{"formula": "ZrCuPdAu", "sg": "Pmmm", "xc": "r²SCAN", "ρ_calc [g/cc]": 11.48, "⟨d_NN⟩ [angstrom]": 2.744, "lattice parameter along the a axis [angstrom]": 3.812, "cell parameter along the b axis [angstrom]": 3.947, "lattice parameter c [angstrom]": 4.405, "mean bond length between the Cu site and its 12 nearest neighbours [angstrom]": 2.871}
{"formula": "Sc4Sb2AsTe", "sg": "Cmmm", "xc": "PBEsol", "ρ_calc [g/cc]": 5.582, "⟨d_NN⟩ [angstrom]": 2.794, "lattice parameter along the a axis [angstrom]": 8.105, "cell parameter along the b axis [angstrom]": 11.43, "lattice parameter c [angstrom]": 4.021, "mean bond length between the Sb site and its 6 nearest neighbours [angstrom]": 2.859}
{"formula": "Au2CuNi", "sg": "Pmmm, orthorhombic", "xc": "r²SCAN", "ρ_calc [g/cc]": 15.08, "⟨d_NN⟩ [angstrom]": 2.649, "lattice parameter along the a axis [angstrom]": 2.896, "cell parameter along the b axis [angstrom]": 3.341, "lattice parameter c [angstrom]": 5.874, "mean bond length between the Cu site and its 12 nearest neighbours [angstrom]": 2.748}
{"formula": "AsKNa2", "sg": "Fm-3m, cubic", "xc": "PBEsol", "ρ_calc [g/cc]": 2.700, "⟨d_NN⟩ [angstrom]": 3.173, "lattice parameter along the a axis [angstrom]": 7.329, "mean bond length between the As site and its 8 nearest neighbours [angstrom]": 3.173}
{"formula": "AlAs3PSb3", "sg": "R3m, rhombohedral", "xc": "PBEsol", "ρ_calc [g/cc]": 4.634, "⟨d_NN⟩ [angstrom]": 2.580, "lattice parameter along the a axis [angstrom]": 3.899, "mean bond length between the Sb site and its 4 nearest neighbours [angstrom]": 2.835}
{"formula": "ordered Ba0.125Sr0.875Si2", "sg": "Pm, monoclinic", "xc": "r²SCAN", "ρ_calc [g/cc]": 3.141, "⟨d_NN⟩ [angstrom]": 2.686, "lattice parameter along the a axis [angstrom]": 8.681, "cell parameter along the b axis [angstrom]": 6.517, "lattice parameter c [angstrom]": 11.21, "angle between the a and c axes of the conventional cell [degrees]": 90.10}
{"formula": "Al2LaSi2", "sg": "P-3m1, trigonal", "xc": "r²SCAN", "ρ_calc [g/cc]": 3.797, "⟨d_NN⟩ [angstrom]": 2.640, "lattice parameter along the a axis [angstrom]": 4.224, "lattice parameter c [angstrom]": 7.049, "mean bond length between the Si site and its 4 nearest neighbours [angstrom]": 2.525}
{"formula": "CdPd2Pt2", "sg": "Immm, orthorhombic", "xc": "r²SCAN", "ρ_calc [g/cc]": 15.04, "⟨d_NN⟩ [angstrom]": 2.738, "lattice parameter along the a axis [angstrom]": 2.812, "cell parameter along the b axis [angstrom]": 4.041, "lattice parameter c [angstrom]": 13.90, "mean bond length between the Cd site and its 12 nearest neighbours [angstrom]": 2.831}
{"formula": "ω-elemental iron", "sg": "P6/mmm, hexagonal", "measured": "Fe (Im-3m): density 7897 kg/m³ (293 K)", "xc": "r²SCAN", "ρ_calc [g/cc]": 7.545, "⟨d_NN⟩ [angstrom]": 2.402, "lattice parameter along the a axis [angstrom]": 4.210, "lattice parameter c [angstrom]": 2.402, "avg. 1NN shell distance (Fe site) [angstrom]": 2.613}
{"formula": "MoP2V", "sg": "Pmm2, orthorhombic", "case": "(1,1) superlattice", "xc": "r²SCAN", "ρ_calc [g/cc]": 6.264, "⟨d_NN⟩ [angstrom]": 2.406, "lattice parameter along the a axis [angstrom]": 3.152, "cell parameter along the b axis [angstrom]": 3.187, "lattice parameter c [angstrom]": 5.512, "mean separation ⟨d⟩ between molybdenum and its 6 closest neighbors [angstrom]": 2.447}
{"formula": "Au2MgScY", "sg": "I-4m2, tetragonal", "xc": "r²SCAN", "ρ_calc [g/cc]": 8.241, "⟨d_NN⟩ [angstrom]": 2.850, "lattice parameter along the a axis [angstrom]": 4.199, "lattice parameter c [angstrom]": 12.62, "mean bond length between the Au site and its 5 nearest neighbours [angstrom]": 2.753}
{"formula": "Bi3Sc6Se2Te", "sg": "C2/m, monoclinic", "xc": "r²SCAN", "ρ_calc [g/cc]": 6.681, "⟨d_NN⟩ [angstrom]": 2.830, "lattice parameter along the a axis [angstrom]": 7.098, "cell parameter along the b axis [angstrom]": 12.28, "lattice parameter c [angstrom]": 7.147, "angle between the a and c axes of the conventional cell [degrees]": 109.3}
{"formula": "Re3S5Se", "sg": "P3m1, trigonal", "xc": "r²SCAN+D3(BJ)", "ρ_calc [g/cc]": 7.966, "⟨d_NN⟩ [angstrom]": 2.395, "lattice parameter along the a axis [angstrom]": 3.284, "lattice parameter c [angstrom]": 17.80, "mean bond length between the Re site and its 6 nearest neighbours [angstrom]": 2.404}
{"formula": "ordered GeS1.75Te0.25", "sg": "R3m, rhombohedral", "xc": "PBEsol", "ρ_calc [g/cc]": 4.429, "⟨d_NN⟩ [angstrom]": 2.438, "lattice parameter along the a axis [angstrom]": 7.071, "lattice parameter c [angstrom]": 16.69, "avg. 1NN shell distance (Ge site) [angstrom]": 2.428}
{"formula": "BaPt", "sg": "P6_3/mmc, hexagonal", "measured": "a = 5.057, c = 5.42 Å (293 K, diffraction)", "xc": "r²SCAN", "ρ_calc [g/cc]": 9.084, "⟨d_NN⟩ [angstrom]": 2.991, "lattice parameter along the a axis [angstrom]": 5.041, "lattice parameter c [angstrom]": 5.522, "mean bond length between the Ba site and its 6 nearest neighbours [angstrom]": 3.221}
{"formula": "CoFe2Mn", "sg": "R-3m, rhombohedral", "xc": "r²SCAN", "ρ_calc [g/cc]": 7.588, "⟨d_NN⟩ [angstrom]": 2.526, "lattice parameter along the a axis [angstrom]": 2.624, "lattice parameter c [angstrom]": 24.83, "mean bond length between the Co site and its 12 nearest neighbours [angstrom]": 2.559}
{"formula": "Hf2S5SeZr", "sg": "Cm, monoclinic", "xc": "r²SCAN", "ρ_calc [g/cc]": 5.417, "⟨d_NN⟩ [angstrom]": 2.542, "lattice parameter along the a axis [angstrom]": 18.92, "cell parameter along the b axis [angstrom]": 3.709, "lattice parameter c [angstrom]": 6.009, "angle between the a and c axes of the conventional cell [degrees]": 91.77}
{"formula": "AsP2Sc4Te", "sg": "Cmmm, orthorhombic", "xc": "PBEsol", "ρ_calc [g/cc]": 4.600, "⟨d_NN⟩ [angstrom]": 2.669, "lattice parameter along the a axis [angstrom]": 7.703, "cell parameter along the b axis [angstrom]": 10.86, "lattice parameter c [angstrom]": 3.833, "mean bond length between the P site and its 6 nearest neighbours [angstrom]": 2.719}
{"formula": "InMg2NaSe4", "sg": "Cm, monoclinic", "xc": "HSE06", "ρ_calc [g/cc]": 3.690, "⟨d_NN⟩ [angstrom]": 2.586, "lattice parameter along the a axis [angstrom]": 15.69, "cell parameter along the b axis [angstrom]": 4.272, "lattice parameter c [angstrom]": 7.534, "angle between the a and c axes of the conventional cell [degrees]": 116.5}
{"formula": "scandium mononitride (ScN)", "sg": "P-6m2, hexagonal", "measured": "ScN (cubic, Fm-3m): density 4.21 g/cm³ (theoretical (fully dense) density)", "xc": "r²SCAN", "ρ_calc [g/cc]": 4.200, "⟨d_NN⟩ [angstrom]": 2.273, "lattice parameter along the a axis [angstrom]": 3.092, "lattice parameter c [angstrom]": 2.815, "mean bond length between the Sc site and its 6 nearest neighbours [angstrom]": 2.273}
{"formula": "MoSeTe", "sg": "P6_3mc, hexagonal", "xc": "r²SCAN+rVV10", "ρ_calc [g/cc]": 7.385, "⟨d_NN⟩ [angstrom]": 2.606, "lattice parameter along the a axis [angstrom]": 3.399, "lattice parameter c [angstrom]": 13.60, "mean bond length between the Mo site and its 6 nearest neighbours [angstrom]": 2.642}
{"formula": "Br3FrMn", "sg": "P6_3/mmc, hexagonal", "xc": "HSE06", "remark": "not the ground state", "ρ_calc [g/cc]": 4.841, "⟨d_NN⟩ [angstrom]": 2.949, "lattice parameter along the a axis [angstrom]": 7.869, "lattice parameter c [angstrom]": 6.622, "mean separation ⟨d⟩ between bromine and its 2 closest neighbors [angstrom]": 2.702}
{"formula": "CdN6", "sg": "C2, monoclinic", "case": "at 15 GPa", "measured": "CdN6 (Pbca) at ambient pressure: density 3.24 g/cm³", "xc": "r²SCAN", "ρ_calc [g/cc]": 4.432, "⟨d_NN⟩ [angstrom]": 1.302, "relative change in volume ΔV/V_0 [%]": -26.55}
{"formula": "Al2VW3", "sg": "P4/mmm, tetragonal", "xc": "r²SCAN", "ρ_calc [g/cc]": 12.18, "⟨d_NN⟩ [angstrom]": 2.696, "lattice parameter along the a axis [angstrom]": 3.271, "lattice parameter c [angstrom]": 8.365, "mean bond length between the Al site and its 14 nearest neighbours [angstrom]": 2.879}
{"formula": "antimony(III) sulfide (Sb2S3)", "sg": "Pmn2_1, orthorhombic", "measured": "Sb2S3 (orthorhombic, Pnma): density 4.64 g/cm³", "xc": "rVV10", "ρ_calc [g/cc]": 3.772, "⟨d_NN⟩ [angstrom]": 2.527, "lattice parameter along the a axis [angstrom]": 12.46, "cell parameter along the b axis [angstrom]": 5.634, "lattice parameter c [angstrom]": 4.258, "mean bond length between the Sb site and its 3 nearest neighbours [angstrom]": 2.542}
{"formula": "ordered BaS0.5Se0.5", "sg": "R3m, rhombohedral", "xc": "r²SCAN", "ρ_calc [g/cc]": 4.605, "⟨d_NN⟩ [angstrom]": 3.237, "lattice parameter along the a axis [angstrom]": 4.516, "lattice parameter c [angstrom]": 23.62, "mean bond length between the Ba site and its 6 nearest neighbours [angstrom]": 3.268}
{"formula": "MoRhW6", "sg": "Cmmm, orthorhombic", "xc": "r²SCAN", "ρ_calc [g/cc]": 17.29, "⟨d_NN⟩ [angstrom]": 2.714, "lattice parameter along the a axis [angstrom]": 6.290, "cell parameter along the b axis [angstrom]": 8.922, "lattice parameter c [angstrom]": 4.457, "avg. 1NN shell distance (W site) [angstrom]": 2.813}
{"formula": "Hf2MoN2Ti", "sg": "Amm2, orthorhombic", "xc": "r²SCAN", "ρ_calc [g/cc]": 10.67, "⟨d_NN⟩ [angstrom]": 2.096, "lattice parameter along the a axis [angstrom]": 3.160, "cell parameter along the b axis [angstrom]": 7.482, "lattice parameter c [angstrom]": 6.962, "mean bond length between the Mo site and its 3 nearest neighbours [angstrom]": 2.142}
{"formula": "BrCl5MnRb2", "sg": "I4mm, tetragonal", "xc": "HSE06", "ρ_calc [g/cc]": 3.040, "⟨d_NN⟩ [angstrom]": 2.594, "lattice parameter along the a axis [angstrom]": 7.221, "lattice parameter c [angstrom]": 10.12, "mean bond length between the Rb site and its 12 nearest neighbours [angstrom]": 3.608}
{"formula": "GaHgS2", "sg": "I4/mcm, tetragonal", "xc": "r²SCAN", "ρ_calc [g/cc]": 6.128, "⟨d_NN⟩ [angstrom]": 2.452, "lattice parameter along the a axis [angstrom]": 7.793, "lattice parameter c [angstrom]": 5.969, "mean bond length between the Hg site and its 6 nearest neighbours [angstrom]": 2.953}
{"formula": "AlBi3Te6", "sg": "R3m, rhombohedral", "xc": "r²SCAN+D3(BJ)", "ρ_calc [g/cc]": 7.151, "⟨d_NN⟩ [angstrom]": 2.999, "lattice parameter along the a axis [angstrom]": 4.271, "lattice parameter c [angstrom]": 62.59, "avg. 1NN shell distance (Te site) [angstrom]": 3.079}
{"formula": "chalcopyrite zinc tin diarsenide", "measured": "density 5.53 g/cm³ (chalcopyrite, pycnometric), a = 5.851, c = 11.704 Å (chalcopyrite, 298 K)", "xc": "r²SCAN", "ρ_calc [g/cc]": 5.481, "⟨d_NN⟩ [angstrom]": 2.505, "lattice parameter along the a axis [angstrom]": 5.864, "lattice parameter c [angstrom]": 11.77, "mean separation ⟨d⟩ between zinc and its 4 closest neighbors [angstrom]": 2.466}